First-principles data

Calculations on the (10-11) facet of Sr<sub>3</sub>ZnNb<sub>2</sub>O<sub>9</sub> (strontium zinc niobate) [P-3m1] with r2SCAN meta-GGA yield a surface energy σ of 1.07 J/m2.

Calculations on Zn<sub>3</sub>(AsO<sub>4</sub>)<sub>2</sub> (zinc orthoarsenate) [P2<sub>1</sub>/c] with r2SCAN meta-GGA yield a ρ<sub>calc</sub> of 4.56 g/cc, an energy above the convex hull of competing phases of 6 meV/atom and a cohesive energy of 4.01 eV atom⁻¹. When Zn3(AsO4)2 (phase not stated) is measured, the density is 4.913 g/cm³ (288 K).

Calculations on the BaCaGdBiO<sub>6</sub> (1-12) surface [P-1] with r2SCAN meta-GGA yield a surface energy σ of 0.99 J/m2.

With the study of a defect in HSE06 (with r2SCAN's lattice and size correction), we obtain for an oxygen monovacancy (VO) in lime (calcia) a HSE06 donor ionization energy of 1.41 eV and an ionisation energy of the defect's deepest level with respect to the nearer band edge (HSE06) of 2.24 eV.

With r2SCAN+rVV10, we obtain for LaRhZn [Pnma] a cell volume per atom of 20.2 Å3/atom.

With r2SCAN+rVV10, from the elastic constants, we obtain for stannite Cu<sub>2</sub>HgSnSe<sub>4</sub> [I-42m] a longitudinal sound velocity v<sub>l</sub> (polycrystalline average) of 3.74 km/s, a transverse elastic wave velocity v<sub>t</sub> of the polycrystalline material of 1.79 km/s and a Θ<sub>D</sub> (elastic) of 204 K.

With HSE06+D3, we obtain for ordered MgTe<sub>0.75</sub>Se<sub>0.25</sub> [Pmm2] a cell volume per atom of 30.1 Å3/atom.

With HSE06+D3, we obtain for 4H-tin(IV) sulfide [P6<sub>3</sub>mc] a calculated smallest direct band-gap energy E<sub>g</sub>,dir of 2.37 eV, a calculated E<sub>g</sub>^SOC of 2.00 eV, a ρ<sub>calc</sub> of 4.64 g/cc and an energy above the convex hull of competing phases of -81 meV/atom. Measurements on SnS2 (P63mc) find a band gap of 2.22 eV (4-layer polytype, optical absorption). Measurements on SnS2 (CdI2 type, P-3m1) find a smallest direct gap of 2.88 eV (single crystal, forbidden direct transitions, optical absorption). Measurements on SnS2 (P-3m1) find a density of 4.5 g/cm³ (288 to 298 K).

With G0W0@r2SCAN (with r2SCAN's spin-orbit coupling added), we obtain for Ba3SrO4 [Pm-3m] a calculated direct QP gap (G₀W₀+SOC) of 3.95 eV and a lowest direct bandgap relative to the fundamental bandgap (one-shot GW with spin-orbit interaction) of 0.00 eV.

Calculations on ScInTe<sub>3</sub> [Cmc2<sub>1</sub>] with vdW-DF-cx yield a calculated VBM–CBM gap of 0.35 eV.

With HSE06 hybrid DFT, we obtain for luzonite (Cu<sub>3</sub>AsS<sub>4</sub>) a calculated VBM–CBM gap of 1.18 eV. Experiment gives it a band gap of 1.2 eV.

With HSE06 hybrid DFT, we obtain for Li<sub>2</sub>HfO<sub>3</sub> (lithium metahafnate) [C2/c] a calculated VBM–CBM gap of 5.99 eV.

Calculations on zinc-blende ZnSe with r2SCAN+rVV10, averaged at 300 K yield an avg. m<sub>h</sub>* of 0.64 m_e. When ZnSe (F-43m) is measured, the hole mass is 0.6 m_e (zincblende, 300 K).

Calculations on Ba<sub>3</sub>Ta<sub>4</sub>O<sub>12</sub>F<sub>2</sub> [R-3m] with r2SCAN meta-GGA yield a K<sub>0</sub> of 147 GPa.

With r2SCAN meta-GGA, we obtain for AgCu<sub>7</sub>Sb<sub>8</sub>F<sub>48</sub> [Fm-3m] (remark: the magnetic order is undecided) a largest local moment of 0.08 μ_B and a magnetic polarization J of 0.00 T.

With r2SCAN meta-GGA, we obtain for the PdCuZn<sub>3</sub> (110) surface [I4mm] a work function φ of 4.73 eV.

With r2SCAN+rVV10, we obtain for the Ga<sub>2</sub>TeSe<sub>2</sub> (13-3) surface [Cc] a surface energy σ of 0.52 J/m2.

Calculations on FeCo<sub>2</sub> [P4/mmm] with r2SCAN meta-GGA yield a shear modulus of 115 GPa and an elastic modulus (E) of 289 GPa.

Calculations on ordered GaSe<sub>0.5</sub>S<sub>0.5</sub> [P-3m1] with HSE06+D3 yield a calculated smallest direct band-gap energy E<sub>g</sub>,dir of 2.25 eV, a calculated E<sub>g</sub>^SOC of 1.95 eV, a ρ<sub>calc</sub> of 4.68 g/cc and an energy above the convex hull of competing phases of 11 meV/atom.

With r2SCAN meta-GGA, we obtain for Mn2ZnGa [P4/mmm] a ρ<sub>calc</sub> of 7.14 g/cc, an energy above the convex hull of competing phases of -14 meV/atom, a cohesive energy of 2.88 eV atom⁻¹ and a N(E<sub>F</sub>) of 0.40 per eV per atom.

With r2SCAN meta-GGA, we obtain for the CoIn<sub>8</sub> (10-10) surface [P-62m] a work function φ of 4.11 eV.

Calculations on AgSn<sub>2</sub>As<sub>3</sub> [Cc] with r2SCAN+rVV10 yield a ρ<sub>calc</sub> of 5.77 g/cc, an energy above the convex hull of competing phases of 39 meV/atom, a cohesive energy of 3.24 eV atom⁻¹ and a N(E<sub>F</sub>) of 0.02 per eV per atom.

Calculations on Sc<sub>4</sub>ZrNi<sub>2</sub>Bi [I4/mcm] with r2SCAN meta-GGA yield a ρ<sub>calc</sub> of 6.04 g/cc, an energy above the convex hull of competing phases of 50 meV/atom, a cohesive energy of 4.62 eV atom⁻¹ and a N(E<sub>F</sub>) of 0.77 per eV per atom.

With r2SCAN+U, we obtain for thortveitite (Sc2Si2O7) [C2/m] a magnetic moment of 0.00 Bohr magnetons per atom.